DFT results

SiGe5P8 in Cc was studied in PET-OMat-S+D3(BJ) (machine-learned potential), where its heat of formation equals 0.13 eV per atom.

BiMnS3 in C2/m was studied in DFT (LDA) (remark: doubtful: it includes the strain energy of another functional's geometry), where its heat of formation equals -0.41 eV per atom.

Within DFT (PBEsol), ZnCu2MgO4 in P3m1 is found to have a heat of formation of -1.24 eV per atom.

Al6P4SbAs in Cm was studied in DFT (PBE) (remark: doubtful: it includes the strain energy of another functional's geometry), where its heat of formation equals -0.50 eV per atom.

Within DFT (r2SCAN), In2Li2RbCs3Br12 in R3m is found to have a heat of formation of -1.73 eV per atom.

K2Nb2O3Se3 in R3m was studied in SevenNet-l3i5 (machine-learned potential), where its heat of formation equals -1.48 eV per atom.

GaAlP2 in P3m1 was studied in SCAN, where its heat of formation equals -0.60 eV per atom.

Within PW91, InGaAsSb in P2221 (remark: doubtful: it includes the strain energy of another functional's geometry) is found to have a heat of formation of -0.18 eV per atom.

GaHg2Ni5C2 in P4/mbm was studied in DFT (PBE), where its heat of formation equals 0.35 eV per atom.

Within DFT (PBE), WTaCAl in R3m is found to have a heat of formation of -0.20 eV per atom.

Within PET-OMAD-S (machine-learned potential), CsCl-type GaRu is found to have a heat of formation of -0.31 eV per atom. In the lab, GaRu (Pm-3m) shows a formation enthalpy of -70.8 kJ/mol (give or take 0.024, by direct synthesis calorimetry).

Ti3S4Te2 in P-3m1 was studied in MACE-MPA-0 (machine-learned potential) (remark: doubtful: it includes the strain energy of another functional's geometry), where its heat of formation equals -1.01 eV per atom.

Within PET-OMat-S (machine-learned potential), GeTe (germanium telluride) in F-43m (remark: doubtful: it includes the strain energy of another functional's geometry) is found to have a heat of formation of 0.16 eV per atom. In experiments on GeTe (R3m), the formation enthalpy is -49.6 kJ/mol, or -0.257 eV per atom (at 298 K).

Cu6NiPt in P4/mmm was studied in BLYP (remark: doubtful: it includes the strain energy of another functional's geometry), where its heat of formation equals -0.04 eV per atom.

Within optB88-vdW, L10 GaTi is found to have a heat of formation of -0.44 eV per atom.

Ir2NiAgAl4 in Cmmm was studied in SevenNet-0 (machine-learned potential), where its heat of formation equals -0.68 eV per atom.